Formula; Symmetry; System; Functional; Result; observed
cubic Sr(NO3)2; Pa-3, #205; -; r2SCAN meta-GGA; mean atomic volume 13.0 A^3/atom; volume = 13.23 Å³/atom (diffraction)
trigonal InCrTeO6; P321, #150; temperature: 300; Boltzmann equation in the hybrid HSE06; "average fractional linewidth Γ/ω at T = 300 K from the HSE06 phonon BTE 0.82 %; off-diagonal share of the lattice thermal conductivity at 300 K in an HSE06 BTE calculation 2.79 %"; -
rhombohedral Ta2Cr2C3(10-14) surface; R-3m, #166; -; r2SCAN meta-GGA; surface energy per unit area 2.15 J/m²; -
rhombohedral Zr6CI12; R-3, #148; -; r2SCAN meta-GGA; formation energy per atom -1.11 eV per atom; -
C49 TiSi2; Cmcm; -; r²SCAN, from the Fermi surface; average Drude plasma frequency 3.28 eV; TiSi2 (Fddd): plasma energy = 4.2 eV (Drude fit to optical constants)
orthorhombic Li3Cd2In3(114) surface; Immm, #71; -; r²SCAN+rVV10; surface energy per unit area 0.66 J/m²; -
monoclinic Zn3Mo2O9(101) surface; P21/m, #11; -; r2SCAN meta-GGA; surface energy per unit area 0.44 J/m²; -
La2MgNi9; R3m; (10-14) surface; r2SCAN meta-GGA; surface energy per unit area 1.63 J/m²; -
hexagonal Fe3InGe2(0001) surface; P6/mmm, #191; -; r2SCAN meta-GGA; work function 5.00 eV; -
tetragonal Y2VO4(AsO4); I-4m2, #119; -; r²SCAN+U; "shear elastic modulus 56 GPa; tensile modulus 148 GPa"; -
monoclinic Y6P5(131) surface; C2/m, #12; -; r2SCAN meta-GGA; work function 3.32 eV; -
Ruddlesden-Popper Ba2SnO4; I4/mmm, #139; -; r²SCANh; calculated electronic band gap 4.37 eV; -
CaCu5-type YCu5(10-10) surface; P6/mmm, #191; -; r2SCAN meta-GGA; surface energy per unit area 1.49 J/m²; -
monoclinic CaFeO4; P2/c, #13; -; r2SCAN meta-GGA; formation energy per atom -1.72 eV per atom; -
tetragonal Hf2N(110) surface; P42/mnm, #136; -; r2SCAN meta-GGA; surface energy per unit area 2.39 J/m²; -
tetragonal Pd8Te; I4/mmm, #139; -; r²SCAN+rVV10; mean atomic volume 15.3 A^3/atom; -